Computed values

Ta3Nb4C7 (C2/m) by PBEsol → cell volume per atom 11.0 Å³/atom
Co4HfZrSi4 (Cmmm), at 5 GPa by PBE → cell volume per atom 13.2 Å³/atom
galena (lead sulphide) (Fm-3m), at 1.5 GPa by rSCAN → cell volume per atom 25.7 Å³/atom; vs lab value: PbS (Fm-3m) at ambient pressure: volume = 26.15 Å³/atom (diffraction)
ReO3-type tungstic oxide, -1.6% uniaxial strain along [001] by SevenNet-l3i5 (machine-learned potential) → cell volume per atom 14.2 Å³/atom; vs lab value: unstrained WO3 (P21/c): volume = 13.24 Å³/atom (diffraction)
W4S7Se (Pm) by MACE-MPA-0+D3(BJ) (machine-learned potential) → cell volume per atom 18.2 Å³/atom
MgZnO$_{2}$ (R-3m), -1% uniaxial strain along [0001] by PET-OMAD-S (machine-learned potential) → cell volume per atom 9.5 Å³/atom
PZT 50/50 (Pb$_{2}$ZrTiO$_{6}$) (P4mm) by PBE → cell volume per atom 14.3 Å³/atom
Ti3B2Si (P63/mmc) by PET-OMAD-S (machine-learned potential) → cell volume per atom 12.8 Å³/atom
Pb4GeSn3 (P2) by PET-OMat-S (machine-learned potential) → cell volume per atom 38.3 Å³/atom
tungstenite (tungsten disulphide) (P6$_{3}$/mmc), at 1 GPa by rev-vdW-DF2 → cell volume per atom 17.6 Å³/atom; vs lab value: WS2 (P63/mmc) at ambient pressure: volume = 17.68 Å³/atom (diffraction)
CuAu-ordered GaAlAs$_{2}$ (P-4m2) by r2SCAN+rVV10 → cell volume per atom 22.7 Å³/atom
BaCaHfZrO6 (Pmmm) by PBEsol → cell volume per atom 14.1 Å³/atom
AlB2-type niobium diboride by PET-OMAD-S (machine-learned potential) → cell volume per atom 9.1 Å³/atom
rock-salt indium(III) antimonide (Fm-3m) by PET-MAD-S 1.6 (machine-learned potential) → cell volume per atom 28.1 Å³/atom; vs lab value: InSb (F-43m): volume = 33.98 Å³/atom (diffraction)
CdSn$_{2}$CuO$_{4}$ (Pmm2), at 6 GPa by r2SCAN+D3(BJ) → cell volume per atom 14.2 Å³/atom
Eu$_{2}$ZnSe$_{3}$ (I4/mmm) by SevenNet-0 (machine-learned potential) → cell volume per atom 26.3 Å³/atom
CuGaSSe (Cc), +2.4% biaxial strain in the (100) plane by PET-MAD-S 1.6 (machine-learned potential) → cell volume per atom 20.8 Å³/atom
rock-salt KCl (Fm-3m), -2.4% biaxial strain in the (001) plane by MACE-MPA-0 (machine-learned potential) → cell volume per atom 31.6 Å³/atom; vs lab value: unstrained KCl (Fm-3m): volume = 31.15 Å³/atom (diffraction)
CaZrRh$_{2}$In$_{10}$ (Pmmm), -3.6% uniaxial strain along [001] by PBE → cell volume per atom 22.7 Å³/atom
Ru$_{2}$CoPdSi$_{8}$ (R-3m) by SevenNet-0 (machine-learned potential) → cell volume per atom 14.7 Å³/atom
Cu$_{3}$PSb (P-6m2) by PBEsol → cell volume per atom 18.4 Å³/atom
PdInAl (F-43m) by SevenNet-0 (machine-learned potential) → cell volume per atom 20.0 Å³/atom
magnesium metastannate (MgSnO$_{3}$) (P4mm) by PBE+D3(BJ) → cell volume per atom 13.9 Å³/atom
InGaAlN3 (Cm), Cm order with 57% unlike pairs by PBEsol → cell volume per atom 12.3 Å³/atom